Computed values

Formula, Space group, Method, Remark, Result, experiment
Ti2CrRh, P4/mmm, r2SCAN, the magnetic order is undecided, largest atomic magnetic moment 1.62 μ_B; magnetic polarization J 0.17 T; absolute value of the spin polarization at EF 59 %; E(lowest non-FM order) − E(FM) 0.0 meV per magnetic atom, -
Mn2Pd4InSb, R-3m, r2SCAN, -, largest atomic magnetic moment 4.22 μ_B; magnetic polarization J 0.79 T; absolute value of the spin polarization at EF 18 %; E(lowest non-FM order) − E(FM) 25 meV per magnetic atom, -
Ag3Mg4F12, Im-3, r2SCAN, the magnetic order is undecided, largest atomic magnetic moment 0.23 μ_B; magnetic polarization J 0.05 T; absolute value of the spin polarization at EF 100 %; E(lowest non-FM order) − E(FM) 1 meV per magnetic atom, -
ZrVI6, P-31m, r²SCAN+D4, -, largest atomic magnetic moment 2.50 μ_B; magnetic polarization J 0.00 T; E(lowest non-FM order) − E(FM) -38 meV per magnetic atom, -
MnFe3Si8, P4/mmm, r2SCAN, the magnetic order is undecided, largest atomic magnetic moment 0.72 μ_B; magnetic polarization J 0.09 T; absolute value of the spin polarization at EF 8 %; E(lowest non-FM order) − E(FM) 7 meV per magnetic atom, -
ScCo2, Fd-3m, r2SCAN, -, largest atomic magnetic moment 1.53 μ_B; magnetic polarization J 0.60 T; absolute value of the spin polarization at EF 61 %; E(lowest non-FM order) − E(FM) 72 meV per magnetic atom, -
Mn2RuAl3, Pmma, r2SCAN, -, largest atomic magnetic moment 3.05 μ_B; magnetic polarization J 0.00 T; absolute value of the spin polarization at EF 0.00 %; E(lowest non-FM order) − E(FM) -51 meV per magnetic atom, -
Y2Cu2O5, Pna21, HSE06, the magnetic order is undecided, largest atomic magnetic moment 0.71 μ_B; magnetic polarization J 0.00 T; E(lowest non-FM order) − E(FM) 0.0 meV per magnetic atom, -
La3Mn4Sn4, Immm, r2SCAN, -, largest atomic magnetic moment 4.05 μ_B; magnetic polarization J 0.00 T; absolute value of the spin polarization at EF 0.00 %; E(lowest non-FM order) − E(FM) -109 meV per magnetic atom, -
CoAs2O6, P-31m, r²SCAN+U+rVV10, -, largest atomic magnetic moment 2.67 μ_B; magnetic polarization J 0.00 T; E(lowest non-FM order) − E(FM) -7 meV per magnetic atom, "ordered moment 2.66 μB (for Co, low-temperature neutron powder diffraction)"
LiNi2Rh, Cmmm, r2SCAN, -, largest atomic magnetic moment 0.57 μ_B; magnetic polarization J 0.35 T; absolute value of the spin polarization at EF 37 %; E(lowest non-FM order) − E(FM) 9 meV per magnetic atom, -
Li5Mn3Ti2O10, P-1, r²SCAN+U, -, largest atomic magnetic moment 4.17 μ_B; magnetic polarization J 0.00 T; E(lowest non-FM order) − E(FM) -31 meV per magnetic atom, -